DFT results

We ran HSE06 on Ga7NSb6 (space group R3m) (remark: doubtful: it includes the strain energy of another functional's geometry) and found that its formation energy is -0.04 eV/atom. When NbNi$_{2}$Al (space group P6$_{3}$/mmc, hexagonal) is calculated with PBEsol, the volume is 13.3 Å³/atom. When SrCa$_{3}$Te$_{2}$S$_{2}$ (space group Cmmm, orthorhombic) (+0.75% equibiaxial strain in (001)) is calculated with PBEsol, the theoretical band gap is 1.65 eV. We ran HSE06 on Sr₂AuN (space group #166) (lattice fixed to that of Ca₂AuN) and found that its theoretical smallest direct gap is 0.861 eV. When Ba$_{2}$NiAgN (space group P4/mmm, tetragonal) is calculated with HSE06, the lowest optical phonon at the zone centre (negative if imaginary) is 45.61 cm⁻¹. We ran evGW@r2SCAN on B$_{3}$N$_{2}$P (space group C222, orthorhombic) and found that its theoretical smallest direct gap is 2.815 eV. We ran PET-OMAD-S (machine-learned potential) on Cs$_{2}$ZrCl$_{4}$Br$_{2}$ (space group C2/m, monoclinic) and found that its shear modulus (Hill average) is 5.76 GPa, its Young's modulus (Hill average) is 14.89 GPa, its Poisson's ratio (Hill average) is 0.293, its longitudinal speed of sound in a polycrystal is 2.266 km/s, its transverse speed of sound in a polycrystal is 1.226 km/s and its elastic Debye temperature is 128.7 K. We ran r2SCAN on Cs$_{2}$TiSe$_{3}$ (space group Cmcm, orthorhombic) (fixed Cs$_{2}$ZrSe$_{3}$ cell) (remark: without LO-TO splitting) and found that its highest zone-center phonon frequency is 352 cm-1. We ran PBEsol on Zr$_{2}$Mo$_{3}$Al (space group R-3m, rhombohedral) and found that its formation energy is -0.25 eV/atom. When Ge$_{3}$S$_{4}$Se$_{2}$ (space group C2/m, monoclinic) is calculated with r2SCAN+D3(BJ), the mean distance from the Ge site to its 6 nearest neighbours is 2.453 Å. When RbBrF (space group I4/mmm, tetragonal) is calculated with r2SCAN, the volume is 26.7 Å³/atom. When LaSeCl (space group F-43m) is calculated with vdW-DF-C09, the Poisson's ratio (Hill average) is 0.363, the longitudinal speed of sound in a polycrystal is 4.176 km/s, the transverse speed of sound in a polycrystal is 1.935 km/s and the elastic Debye temperature is 213.8 K. We ran r2SCAN on Ni$_{2}$GeSi (space group Pmc2$_{1}$, orthorhombic) and found that its electron-phonon coupling constant λ is 0.234 and its electrons' mean free path at 300 K is 13.05 nm. We ran LDA on BaTiF6 (space group Fm-3m) and found that its formation energy is -3.79 eV/atom. When SnWMoS$_{6}$ (space group Cm, monoclinic) is calculated with r2SCAN (remark: doubtful: it includes the strain energy of another functional's geometry), the formation energy is -0.57 eV/atom. When B3 magnesium selenide (+2.25% equibiaxial strain in (111)) is calculated with PBEsol+D3, the energy relative to the unstrained cell is 5.972 meV/atom and the mean in-plane stress, positive in tension is 1.736 GPa. Measurements on unstrained GaAs (F-43m) find a highest zone-centre phonon of 269.1 cm⁻¹ (polycrystal, 295 K, micro-Raman). We ran PBEsol on zinc-blende gallium arsenide ([001]–[110] shear strain: +2.25%) (remark: without LO-TO splitting) and found that its highest zone-center phonon frequency is 265 cm-1. When ZrNb$_{2}$W (space group P4/mmm, tetragonal) is calculated with PBEsol, the bulk modulus is 166 GPa. Experiment gives unstrained LuTaO4 (P2/c) a volume of 11.92 Å³/atom (diffraction). When lutetium tantalate (space group P2/c, monoclinic) (+2.4% uniaxial strain parallel to [010]) is calculated with PET-MAD-S 1.6 (machine-learned potential), the volume is 12.0 Å³/atom. When Hg$_{3}$Zn$_{3}$S$_{4}$Se$_{2}$ (space group P3m1, trigonal) is calculated with WC, the volume is 23.4 Å³/atom. When LiCa$_{4}$Ga$_{3}$N$_{6}$ (space group Im-3m, cubic) is calculated with HSE06, the mean electron effective mass is 0.27 m_e. When ZrSiC$_{2}$ (space group P6$_{3}$mc, hexagonal) (-2.25% equibiaxial strain in (0001)) is calculated with HSE06, the lattice constant a is 3.228 Å, the lattice constant c is 11.33 Å, the density is 4.655 g/cm³, the mean distance to the nearest neighbour is 1.957 Å, the shortest distance from C to its first shell of neighbours is 1.894 Å and the longest distance from C to its first shell of neighbours is 2.093 Å. We ran PBEsol on NaAlSe2 (space group C2) (+2.4% uniaxial strain along [010]) and found that its lowest optical phonon at the zone centre (negative if imaginary) is 48.02 cm⁻¹, its mean electronic relative permittivity is 2.997 and its long-wavelength refractive index (mean over directions) is 1.731. When NiZn$_{4}$Cu$_{2}$ (space group I4/mmm, tetragonal) is calculated with HSE06, the theoretical band gap is 0.00 eV.